Simulation summary

alpha-SeO2
functional: r2SCAN+D3(BJ)
theoretical band-gap energy: 3.97 eV

cubic V3Si, +1% strain applied along the [110] axis
functional: r2SCAN meta-GGA
average volume per atom: 12.9 Å3/atom
measured: unstrained V3Si (Pm-3n): volume 13.15 Å³/atom (diffraction)

C4H10Te [#1]
functional: DFT-LDA
theoretical band-gap energy: 2.93 eV

CoInS2 [#194]
functional: PBEsol+DMFT
maximum long-time d-shell magnetic moment in the paramagnetic phase: 0.050 μ_B
largest instantaneous d-shell magnetic moment: 1.290 μ_B
mass enhancement m*/m: 1.092

OsKRbO2F4 [#8]
functional: HSEsol
theoretical Eg (direct): 3.147 eV

ordered Ba0.8Sr0.2Te [#166]
functional: r2SCAN meta-GGA
a: 4.943 Å
unit-cell edge length c: 60.59 Å
density: 4.954 g cm⁻³
avg. NN distance rNN: 3.485 Å

TiMg2SiN4 [#31], under biaxial strain of +1% in the (001) plane
functional: r2SCAN meta-GGA
average volume per atom: 11.6 Å3/atom

SnCdAsSb [#9], ε = +2% along [001], all other strain components zero
functional: r2SCAN meta-GGA
total energy per atom referenced to zero strain: 2.995 meV/atom
longitudinal stress in uniaxial tension (+) or compression (−): 1.612 GPa

CoAl7MoNb2 [#8]
functional: vdW-DF2
average volume per atom: 16.0 Å3/atom

AlBP2 [R3m], on the lattice of AlBAs2
functional: r2SCAN meta-GGA
theoretical Eg (direct): 1.355 eV

RuBaO4 [#141]
functional: OFR2
remark: doubtful
orientationally averaged effective hole mass (harmonic average): 4.537 m₀

SnZnO3 [#140]
functional: rigid-ion Morse (force field)
average volume per atom: 12.0 Å3/atom

Mg3Pb3Se5Te [P3m1]
functional: r2SCAN meta-GGA
density: 5.122 g cm⁻³
avg. NN distance rNN: 2.718 Å
a: 4.317 Å
unit-cell edge length c: 24.45 Å
avg. NN distance at the Pb site (4 neighbors): 3.022 Å

ordered Ba0.25Sr0.75PtTe [#12], +0.5% strain applied along the [010] axis
functional: HISS
theoretical band-gap energy: 0.00 eV

ordered Ca0.5Sr0.5PTe1.5Se1.5 [#1]
functional: PET-MAD-S 1.6+D3(BJ) (machine-learned potential)
average volume per atom: 30.4 Å3/atom

Sn2Cu3Pd4 [#12], under biaxial strain of -2% in the (100) plane
functional: r2SCAN+D3(BJ)-ATM
electronic density of states near the Fermi level (within about 0.2 eV): 0.275 states/eV per atom
total energy per atom referenced to zero strain: 9.145 meV/atom
average in-plane stress (σxx + σyy)/2 (tensile > 0): -4.861 GPa